Q: What does DFT (PBEsol) give for In5N4P [R3m] ([0001] axis strained uniaxially by -1.5%)?
A: The lowest optical phonon at the zone centre (negative if imaginary) is 35.54 cm⁻¹.

Q: What does DFT (PBEsol) give for MgNi2In [P63/mmc]?
A: The lowest optical phonon at the zone centre (negative if imaginary) is 88.45 cm⁻¹, the resistivity from phonons at 300 K (in the basal plane) is 11.52 μΩ cm, the resistivity from phonons at 300 K (along c) is 10.03 μΩ cm, the electron-phonon coupling constant λ is 0.334 and the electrons' mean free path at 300 K is 9.404 nm.

Q: What does r2SCAN meta-GGA give for Li2O [Pnma] (-2.4% biaxial strain in the (001) plane)?
A: The lowest optical phonon at the zone centre (negative if imaginary) is 156.6 cm⁻¹, the mean electronic relative permittivity is 2.863 and the long-wavelength refractive index (mean over directions) is 1.692.
Experiment gives unstrained Li2O (Fm-3m) an electronic permittivity of 2.68 (infrared reflectivity) and a refractive index of 1.644 (at 589.3 nm, 293 K).

Task: estimate the PET-MAD-S 1.6 (machine-learned potential) result for TaNb3V4Al4 [Pmm2] (+1% isotropic strain within the (001) plane).
Answer: lowest optical phonon at the zone centre (negative if imaginary) 69.97 cm⁻¹